DFT results

Q: What does HSEsol give for delafossite CuGaO2 (R-3m) (+3.6% uniaxial strain along [0001])?
A: The calculated band gap is 2.17 eV.
As measured, unstrained CuGaO2 (R-3m) has a band gap of 2.55 eV (powder, optical absorption).